First-principles data

Compound & Space group & System & Method & Result & expt. \\
\hline
SrMgH2F2 & Cmc21 & - & r2SCAN+rVV10 & formation energy per atom -2.27 eV per atom & - \\
Zr2Nb2MoAl & Amm2 & - & DFT (r2SCAN) & cell volume per atom 19.0 Å3/atom & - \\
CaWO4 (calcium wolframate) & P2/c & - & DFT (r2SCAN) & net magnetic moment μ 0.00 μB/atom & - \\
VReSi4 & Cmmm & - & DFT (r2SCAN) & formation energy per atom -0.44 eV per atom & - \\
BaHf3P4 & R-3m & - & DFT (PBE) & net magnetic moment μ 0.00 μB/atom & - \\
As2Te3 (diarsenic tritelluride) & P21/c & - & DFT (r2SCAN) & cell volume per atom 33.1 Å3/atom & As2Te3 (C2/m): volume = 28.47 Å³/atom (diffraction) \\
Ca7NiGe & P-6m2 & wavelength: 633, thickness: 10 & DFT (PBEsol) & polarization contrast in reflectance at 633 nm 9 points; mean absorption cross section per unit volume of a small sphere in water at wavelengths from 400 to 700 nm 66.5 μm² per μm³; mean absorption cross section per unit volume of a small sphere in water at wavelengths from 700 to 1350 nm 8.0 μm² per μm³; mean interband contribution to Im ε between 800 and 2500 nm 18.1 & - \\
Zr6CO2 & P-31m & - & anisotropic Eliashberg theory in PBEsol & critical temperature within the anisotropic Migdal–Eliashberg formalism 13.3 K & - \\
La4Ac2B2N7 & C2/m & - & a sum over the Fermi surface (r2SCAN on LDA's structure, without spin-orbit coupling) & resistivity times electron mean free path along the axis where the product is largest 734.9 10⁻¹⁶ Ω m²; charge-current spin polarization Pj (majority spin positive) 0.0 % & - \\
Ba2ZnGeSi2 & Imm2 & - & r2SCAN+rVV10 & net magnetic moment μ 0.00 μB/atom & - \\
La2Hg6Cd8Zn3 & R-3m & - & DFT (r2SCAN) & theoretical density 10.33 g/cm^3; E_compound − E_competing phases 51 meV per atom; cohesive energy per atom 1.45 eV per atom; density of states at the Fermi level 0.29 per eV per atom & - \\
Mg2RhB6 & Cmmm & - & PBEsol, quasi-harmonic to first order & mean linear thermal expansivity at 300 K calculated with the PBEsol functional 7.8 10⁻⁶/K; linear thermal expansivity α averaged from 300 K to 1000 K using the PBEsol functional 10.0 10⁻⁶/K; PBEsol Grüneisen parameter γ at 300 K 1.46; isochoric thermal pressure coefficient at 300 K calculated with the PBEsol functional 4.25 MPa/K & - \\
Th3RhAl5 & P-62m & - & DFT (r2SCAN) & net magnetic moment μ 0.00 μB/atom & - \\
cubic dimagnesium germanide & - & - & DFT (r2SCAN) & formation energy per atom -0.35 eV per atom & formation enthalpy = -27.53 kcal/mol (298 K) \\
LiPS2 & C2/c & - & HSE06+D3 & calculated minimum direct band gap 3.01 eV; theoretical density 2.24 g/cm^3 & - \\
Al3Ge5Si2As2 & P-4m2 & - & a learned potential, quasi-harmonic to first order, on a structure that the potential relaxed and DFT didn't & αc (300 K, MLIP) 3.7 10⁻⁶/K & - \\
BaSr2As14 & P21/c & - & r2SCAN+rVV10 & cell volume per atom 26.6 Å3/atom & - \\
Li2SbAs & P212121 & no spin & DFT (r2SCAN) & formation energy per atom -0.51 eV per atom & - \\
Cs2HF & P4/mmm & - & DFT (r2SCAN) & formation energy per atom -1.51 eV per atom & - \\
Ca2Mg2ZrN4 & R-3m & - & DFT (PBEsol) & theoretical density 3.94 g/cm^3 & - \\
CrSBr & I41md & - & r2SCAN+rVV10 & formation energy per atom -1.03 eV per atom & - \\
HfBe2Ge2 & P-3m1 & - & DFT (r2SCAN) & theoretical density 7.36 g/cm^3; E_compound − E_competing phases 157 meV per atom; cohesive energy per atom 4.57 eV per atom; density of states at the Fermi level 0.21 per eV per atom & - \\
Th2BeSiB2 & Imm2 & - & DFT (r2SCAN) & formation energy per atom -0.49 eV per atom & - \\
GeSbTe & R-3m & - & HSE06 with spin-orbit coupling & HSE06+SOC band gap 0.00 eV; E_inv (HSE06, negative for inverted bands) -0.33 eV; HSE06 topologically non-trivial gap 0.00 eV & - \\